Computed values

Cs₂PdSe₈ in I4₁/acd by DFT-PBEsol → length of lattice vector a 14.889 angstrom, c 12.873 angstrom
chalcopyrite CuInS₂ in I4̄2d by HSEsol → volume 20.8 Å^3/atom [experiment: volume = 21.04 Å³/atom (diffraction)]
AuIn2 in Fm-3m by vdW-DF3-opt2 → modulus of elasticity in shear (isotropic) 18.1 GPa, Young's modulus (isotropic average) 49.4 GPa, isotropic Poisson's ratio 0.362, c11 82.0 GPa, c12 48.3 GPa, c13 48.3 GPa
bowieite (Rh₂S₃) by vdW-DF-cx → E_f -0.58 eV per atom [experiment: formation enthalpy = -262.8 kJ/mol (298 K)]
spinel FeCr₂S₄ by AM05 → spin moment at the Fe site 2.69 Bohr magnetons, spin moment at the Cr site 2.41 Bohr magnetons [experiment: ordered moment = 4.2 μB (powder, for Fe, neutron diffraction), ordered moment = 2.9 μB (for Cr, 4.2 K, neutron powder diffraction)]
Cu₂CdSiS₄ in Pmn2₁ by r²SCAN-L → length of lattice vector a 7.641 angstrom, lattice parameter b 6.449 angstrom, c 6.251 angstrom [experiment: a = 7.6, b = 6.48, c = 6.25 Å (diffraction, on the paper's own axes)]
RbPb₂Cl₅ in P2₁/c by HSE06+D3 → E_f -1.59 eV per atom
CeCoIn₅ in P4/mmm by PET-OMat, Reuss's bound at 300 K, on a structure that the potential relaxed and DFT didn't → K_0 62 GPa [experiment: bulk modulus = 78.2 GPa (tetragonal HoCoGa5 type, powder, 295 K, high-pressure x-ray diffraction)]
BaCuB2O5 in C2 by r²SCAN+D4 → volume 13.0 Å^3/atom [experiment: volume = 13.04 Å³/atom (diffraction)]
2H-SnS₂ by vdW-DF-cx, under hydrostatic pressure → K_0 23 GPa [experiment: bulk modulus = 29 GPa (berndtite, single crystal, linear P-V fit to 5 GPa, static compression)]
Zn₂SiO₄ in R3̄ by optB88-vdW → volume 12.7 Å^3/atom [experiment: volume = 12.42 Å³/atom (diffraction)]
inverse spinel MgIn₂S₄ in Imma by DFT-PBE → volume 22.8 Å^3/atom [experiment: MgIn2S4 (Fd-3m): volume = 21.80 Å³/atom (diffraction)]
hexagonal InN by revPBE+D3 → compressional wave velocity v_p 5.35 km/s, shear-wave speed 2.73 km/s, Debye temp. 363 K [experiment: Debye temperature = 660 K (calorimetric, fit over narrow temperature range, heat capacity Debye fit)]
B2 HfRh by vdW-DF2 → magnetization M 0.00 Bohr magnetons per atom
Ga₄SnSe₇ in Pc by DFT-PBEsol → calculated smallest direct band-gap energy E_g,dir 1.70 eV [experiment: band gap = 2.55 eV (monoclinic, single crystal)]
K₃Cu₃Th₂S₇ in Cmcm by DFT-r2SCAN → lattice parameter b 14.174 angstrom, c 24.694 angstrom